In the lab, unstrained TiN (Fm-3m) shows a volume of 9.49 Å³/atom (diffraction). We ran MEAM (force field) on rock-salt TiN (Fm-3m) (+2% uniaxial strain along [111]) and found that its volume is 9.6 Å³/atom. When half-Heusler LiZnAs (No. 216) is calculated with PBEsol+U, the volume is 16.8 Å³/atom. When MgGeO3 (R-3) is measured, the volume is 9.67 Å³/atom (diffraction). We ran DFT (r2SCAN) on ilmenite-type MgGeO3 and found that its volume is 9.7 Å³/atom. As measured, unstrained BAsO4 (I-4) has a volume of 11.26 Å³/atom (diffraction). We ran MACE-MPA-0 (machine-learned potential) on cristobalite-type BAsO4 ((001) biaxial strain, ε = +1%) and found that its volume is 12.5 Å³/atom. We ran DFT (r2SCAN) on HfTi3N4 (No. 123) and found that its volume is 10.1 Å³/atom. When Ca3Pb (No. 221) is calculated with DFT (PBE), the volume is 32.8 Å³/atom. We ran DFT (PBE) on L12-ordered AgAu3 and found that its volume is 18.1 Å³/atom. We ran PET-OMAD-S (machine-learned potential) on Sc2InN3 (No. 139) (+2.4% axial strain in the [001] direction) and found that its volume is 11.8 Å³/atom. Experimentally, unstrained BaS (Fm-3m) has a volume of 32.58 Å³/atom (diffraction). When rock-salt BaS (No. 225) ((110) biaxial strain, ε = -1.6%) is calculated with vdW-DF-cx, the volume is 31.7 Å³/atom. In the lab, unstrained CdS (F-43m) shows a volume of 24.81 Å³/atom (diffraction). When zinc-blende CdS (F-43m) (+2.4% biaxial strain in the (001) plane) is calculated with PET-OMAD-S (machine-learned potential), the volume is 25.0 Å³/atom. Experiment gives PdTe (P63/mmc) a volume of 21.17 Å³/atom (diffraction). We ran SevenNet-0 (machine-learned potential) on NiAs-type PdTe and found that its volume is 22.2 Å³/atom. In experiments on unstrained PtSn (P63/mmc), the volume is 19.78 Å³/atom (diffraction). We ran DFT (PBE) on NiAs-type PtSn (No. 194) ((0001) biaxial strain, ε = -1.2%) and found that its volume is 20.9 Å³/atom.